Simulation summary

formula & symmetry & system & method & remark & result & experiment \\
\hline
SnPt6Ti & P4/mmm & no spin & DFT-r2SCAN & - & density 17.68 g/cm³; cohesive energy 5.88 eV/atom; states at Fermi level 0.262 per eV per atom & - \\
Cs2Au2Cd & Immm & (100) surface & r2SCAN+rVV10 & - & surface energy 0.32 J/m² & - \\
ZnCu2Li6Ge3(100) surface & Imm2 & - & r2SCAN+rVV10 & - & work function 3.99 eV & - \\
monoclinic scandium oxide & - & - & DFT-r2SCAN & - & density 4.14 g/cm³; energy above competing phases 66 meV/atom; cohesive energy 7.11 eV/atom & density = 4.163 g/cm³ (monoclinic); Sc2O3 (Ia-3): cohesive energy = 7.03 eV per atom (with the zero-point motion left in, extrapolated to 0 K, from enthalpies of formation and atomisation) \\
Mg16Cr3S19 & R3 & - & DFT-r2SCAN & - & bulk modulus 81 GPa & - \\
Mg3CdTe4 & P-43m & - & a thermal average over PBEsol's bands (fitted to HSE06's, with spin-orbit coupling) & - & holes' conductivity mass on HSE06's bands 0.827 mₑ & - \\
CoTmCsS3 & Cmcm & - & r2SCAN+DMFT at 600 K with no U on the anions, paramagnetic, at long wavelengths & - & long-wave refractive index by DMFT 2.30 & - \\
ZrScLaBaO6 & P21/m & - & DFT (LDA) & - & static dielectric constant 33.5 & - \\
CrRbN2 & Fd-3m & - & DFT-PBEsol & - & volume 16.3 Å³ per atom & - \\
AlGa4Ni8Mn2Si & R-3m & - & DFT-r2SCAN & - & shear modulus 55 GPa; Young's modulus 149 GPa & - \\
sodium metaphosphate (NaPO3) & P21/c & - & DFT-r2SCAN & - & formation energy -2.38 eV per atom & NaPO3 (phase not stated): formation enthalpy = -288.6 kcal/mol (298 K) \\
Ni2Fe & Pnma & - & DFT-r2SCAN & - & density 8.72 g/cm³; energy above competing phases 20 meV/atom; cohesive energy 4.74 eV/atom; states at Fermi level 0.54 per eV per atom & Ni2Fe (awaruite, Pm-3m): density = 8.1 g/cm³ (natural mineral, specific gravity, minor Co, S and SiO2) \\
Pt3Mg4H4 & I4/mmm & spin-orbit: if heavy & Eliashberg theory (on r2SCAN's linear response, with PBEsol's spin-orbit correction) & - & coherence length without defects in r2SCAN, with any correction for spin-orbit coupling 2966 nm; product of λ and the phonons' mean square energy in r2SCAN, with any correction for spin-orbit coupling 1205 meV² & - \\
RhInS3(001) surface & I41/amd & - & DFT-r2SCAN & - & surface energy 0.67 J/m² & - \\
Fe3Mn3Ge2 & P-6m2 & - & DFT-r2SCAN & - & net magnetic moment 1.34 μB per atom & - \\
Be4As2Te & I-4m2 & - & DFT-r2SCAN & - & formation energy -0.23 eV per atom & - \\
Al2GaNi2 & I4mm & - & DFT-r2SCAN & - & phonon-limited resistivity at 300 K along the best direction in r2SCAN, with any correction for spin-orbit coupling 11.87 μΩ cm & - \\
Sr4Ca2V5MoO18 & P4/mmm & - & DFT-r2SCAN & the magnetic order is undecided & largest atomic moment 0.87 μB; magnetisation 0.08 T; size of the spin polarisation at Fermi level 38 % & - \\
BiAu4Ag2 & Cmcm & - & DFT-r2SCAN & - & root-mean-square Fermi velocity 8.65 10⁵ m/s; plasma frequency along a 6.38 eV; plasma frequency along b 5.36 eV; plasma frequency along c 5.94 eV & - \\
CaLaMg2Au3Te2 & P4/nmm & - & DFT-r2SCAN & - & computed band gap 0.00 eV & - \\
Re4Os2Ir & P21/m & - & DFT-r2SCAN & - & formation energy -0.16 eV per atom & - \\
Mo3BaS3 & P63/m & - & Meep, on r2SCAN & - & wire-grid extinction ratio at 193 nm 21.7 dB; wire-grid transmittance at 193 nm 31 % & - \\
Ge6As2P6Se3 & P31m & - & r2SCAN+D4 & - & formation energy -0.04 eV per atom & - \\
Sb2S3 & R-3m & - & r2SCAN+rVV10 & - & lowest optical vibration 51 cm⁻¹; highest vibration at Γ, with the longitudinal shift 291 cm⁻¹ & - \\